Computed values

We ran PBE+D3(BJ) on Zr2Se3S in Cm and found that its cell volume per atom is 23.8 Å^3/atom. We ran SevenNet-l3i5 (machine-learned potential) on In2GaPAs2 in Cm and found that its cell volume per atom is 26.6 Å^3/atom. When ClNNi2 in P3m1 is calculated with AM05, the cell volume per atom is 12.7 Å^3/atom. When ordered Cd0.5Zn0.5O in R3m is calculated with PBE+D3(BJ), the cell volume per atom is 14.3 Å^3/atom. We ran DFT (LDA) on Ga2S3 in Imm2 (2 GPa) and found that its cell volume per atom is 19.5 Å^3/atom. Measurements on Ga2S3 (Cc) at ambient pressure find a volume of 21.34 Å³/atom (294 K, diffraction). We ran DFT-PBE on RuIrNi2Al4 in R-3m and found that its cell volume per atom is 13.0 Å^3/atom. When BaCO3 in C2/m is calculated with DFT-PBE, the cell volume per atom is 16.7 Å^3/atom. In the lab, BaCO3 (Pnma) shows a volume of 15.19 Å³/atom (diffraction). We ran DFT-r2SCAN on B2NP in P-4m2 (-2.4% isotropic strain within the (001) plane) and found that its cell volume per atom is 8.4 Å^3/atom. When ordered Hf0.5Ti0.5VO4 in P2 (3 GPa) is calculated with DFT-PBEsol, the cell volume per atom is 11.4 Å^3/atom. When ordered CdSe0.5Te0.5 in P3m1 is calculated with PBE+D3, the cell volume per atom is 31.6 Å^3/atom. We ran DFT-PBE on rock-salt CsF and found that its cell volume per atom is 28.5 Å^3/atom. In the lab, it shows a volume of 27.11 Å³/atom (diffraction). We ran SevenNet-0 (machine-learned potential) on ordered In0.5Ga0.5P0.75As0.25 in R3m and found that its cell volume per atom is 24.3 Å^3/atom. We ran DFT-PBEsol on ordered Mg0.5Cd0.5MnO2 in Pm and found that its cell volume per atom is 13.5 Å^3/atom. When CdMnO2 in C2/m (-0.8% uniaxial strain along [100]) is calculated with DFT-PBE, the cell volume per atom is 12.3 Å^3/atom. When ordered Cd0.6Hg0.2Mg0.1Zn0.1Te in Pm is calculated with PET-MAD-S 1.6 (machine-learned potential), the cell volume per atom is 34.4 Å^3/atom. When Ge4Ni3Pd in Pm (ε_[001] = -2.25%, uniaxial) is calculated with DFT-PBEsol, the cell volume per atom is 13.7 Å^3/atom. We ran DFT (LDA) on ReTe2 in P-3m1 and found that its cell volume per atom is 24.0 Å^3/atom. When Al2GaP3 in Imm2 is calculated with DFT-PBE, the cell volume per atom is 21.1 Å^3/atom. We ran RPBE on BaAu3Ga4 in P4/mmm and found that its cell volume per atom is 23.5 Å^3/atom. We ran DFT-PBE on ScGa3Al2N6 in Cm (+0.75% uniaxial strain along [100]) and found that its cell volume per atom is 11.9 Å^3/atom. When BiIn3O6 in R3 (-2% isotropic strain within the (11-20) plane) is calculated with MACE-MPA-0 (machine-learned potential), the cell volume per atom is 13.8 Å^3/atom. When RuCoCu4Al6 in P2/m is calculated with SevenNet-0 (machine-learned potential), the cell volume per atom is 13.8 Å^3/atom. We ran PET-MAD-S 1.6 (machine-learned potential) on Nb5P6 in P63/mcm (-0.75% isotropic strain within the (0001) plane) and found that its cell volume per atom is 16.6 Å^3/atom. When Ca2O6SiTi in P4/mmm is calculated with DFT-PBE, the cell volume per atom is 10.6 Å^3/atom. Measurements on Ca2O6SiTi (Fm-3m) find a volume of 10.17 Å³/atom (diffraction).